DFT results

MnPtNi2 (space group P4/mmm) by HSE06 → speed of sound (shear waves, polycrystal) 2.338 km s⁻¹, Debye temperature from elastic constants 328.6 K
N$_4$Sn$_2$Zr (space group R3m) by PBEsol → hole effective mass (harmonic mean over directions) 1.227 m_0, VRH shear modulus G 82.30 GPa, VRH-averaged elastic modulus E 215.1 GPa, elastic constant C$_{11}$ 314.4 GPa, elastic constant C$_{12}$ 132.4 GPa
ordered NaBr$_{0.5}$Cl$_{0.5}$ (space group Cmmm) by r2SCAN → ρ$_{calc}$ 2.007 g/cm^3, average nearest-neighbor distance ⟨d$_{NN}$⟩ 2.710 Å, mean Br–neighbor distance (4 nearest neighbors) 2.828 Å, mean Cl–neighbor distance (4 nearest neighbors) 2.683 Å
Ba$_2$LaO$_6$Pd (space group Fm-3m) by MACE-MPA-0 (machine-learned potential) → volume 16.2 Å^3/atom
AlLa (space group Pm-3m) by PBEsol → ρ$_{calc}$ 5.215 g/cm^3, average nearest-neighbor distance ⟨d$_{NN}$⟩ 3.249 Å, lattice parameter a 3.752 Å, average nearest-neighbor distance at the 8-coordinate Al site 3.249 Å; vs experimental value: AlLa (Cmcm): density 5.145 g/cm³ (X-ray density)
Ag$_3$La$_4$Zn (space group P4/mmm), under 8 GPa by PBEsol → N(E) within ~0.2 eV of E$_F$ 0.982 states/eV per atom
rubidium orthoarsenate (space group P6$_3$) by SevenNet-0 (machine-learned potential) (remark: without LO-TO splitting) → ω$_{max}$(Γ) 764 cm-1
Co$_2$IrZn (space group P4/mmm) by PBEsol+SOC → magnetic moment per atom 0.96 μB/atom
CdNaRbTe$_2$ (space group I-4m2) by PET-MAD-S 1.6+D3(BJ) (machine-learned potential) (remark: without LO-TO splitting) → ω$_{max}$(Γ) 217 cm-1
BaIrO$_6$Pd (space group P312), ε$_{biax}$ = -2.4% in the (0001) plane by LDA → magnetic moment per atom 0.30 μB/atom
Hf2TaC3 (space group I4/mmm) by PBEsol → elastic constant C$_{33}$ 633.8 GPa, elastic constant C$_{44}$ 195.4 GPa, intraband plasma frequency ω$_p$ (isotropic average) 5.635 eV, in-plane Drude plasma frequency 5.547 eV, unscreened plasma frequency along c 5.808 eV, ρ × λ (directional average) 12.63 10⁻¹⁶ Ω m²
Hg2Al (space group P21/m) by PBEsol → ρ$_{calc}$ 11.20 g/cm^3, average nearest-neighbor distance ⟨d$_{NN}$⟩ 2.878 Å, lattice parameter a 4.768 Å, b 3.026 Å, cell length c 9.107 Å, lattice angle β of the conventional cell 104.9 °
ordered Sn$_{1.5}$Si$_{1.5}$Pb (space group P3m1) by WC → formation enthalpy 0.29 eV/atom
NaLi2MoF6 (space group R-3), -1.5% uniaxial strain along [0001] by MACE-MPA-0 (machine-learned potential) (remark: without LO-TO splitting) → ω$_{max}$(Γ) 501 cm-1
GaAlNAs (space group P3m1), at 9 GPa by r2SCAN → dilatation ΔV/V -7.401 %
Cs3RbCu2P2 (space group Pm), -1.2% biaxial strain in the (100) plane by r2SCAN → volume 31.9 Å^3/atom
Bi5SbWO12 (space group P1), +3% biaxial strain in the (010) plane by r2SCAN (remark: without LO-TO splitting) → ω$_{max}$(Γ) 834 cm-1
ordered In$_{0.5}$Al$_{0.5}$P (space group P-4m2), under 0.5 GPa by MS0 → calculated smallest direct gap 1.961 eV; vs experimental value: In0.5Al0.5P (alloy, F-43m): smallest direct gap 2.69 eV (film, 5 K)
ordered NbNiGe$_{0.5}$Si$_{0.5}$ (space group P4mm) by PBEsol → ab-plane ρ × λ 16.34 10⁻¹⁶ Ω m², ρλ along the c-axis 6.822 10⁻¹⁶ Ω m², VRH Poisson's ratio 0.300, longitudinal sound velocity v$_l$ (polycrystalline) 6.462 km s⁻¹, speed of sound (shear waves, polycrystal) 3.456 km s⁻¹, Debye temperature from elastic constants 480.5 K
KCdSbBr5Cl (space group P1) by PET-OMAD-S (machine-learned potential) → bulk modulus 12 GPa
AsBaO$_3$ (space group Fm-3m) by HSE06 → formation enthalpy -1.85 eV/atom
strontium aluminum niobate (space group Fm-3m), ε$_{biax}$ = -1% in the (110) plane by PBEsol (remark: without LO-TO splitting) → ω$_{max}$(Γ) 856 cm-1
Al$_3$GdIn (space group I4mm) by HSE06 (remark: not the ground state) → volume 21.6 Å^3/atom
CdZn3Te4 (space group P3m1) by HSE06 → calculated VBM–CBM gap 1.84 eV
Ag$_2$BaP$_2$ (space group I4/mmm) by PET-OMAD-S (machine-learned potential) → VRH shear modulus G 35.89 GPa, VRH-averaged elastic modulus E 92.12 GPa, elastic constant C$_{11}$ 123.0 GPa, elastic constant C$_{12}$ 37.43 GPa, elastic constant C$_{13}$ 51.07 GPa, elastic constant C$_{33}$ 112.2 GPa
Au$_3$Br$_6$CsK$_2$ (space group C2/m) by PBEsol → volume 47.4 Å^3/atom
AlInO$_6$W (space group P312), ε$_{biax}$ = +2% in the (10-10) plane by PBEsol (remark: doubtful: two programs disagree under PBEsol) → total (electronic + ionic) dielectric constant 34.5
Co$_4$Ga$_6$NiPt (space group I4/mmm), under 10 GPa by r2SCAN+SOC → volume 11.6 Å^3/atom
ordered YAl$_{0.5}$In$_{0.5}$O$_3$ (space group Cm), -3% biaxial strain parallel to (100), zero out-of-plane strain by r2SCAN (remark: without LO-TO splitting) → ω$_{max}$(Γ) 804 cm-1
Cu$_2$S$_4$SiSr (space group I-42m), ε$_{biax}$ = +2.4% in the (001) plane by r2SCAN+D3(BJ)-ATM → total (electronic + ionic) dielectric constant 10.6
Cu2HgSnS2Te2 (space group Fmm2) by MS-PBEl → N(E) within ~0.2 eV of E$_F$ 0.101 states/eV per atom
AlBiCsH (space group P3m1) by WC → volume 29.4 Å^3/atom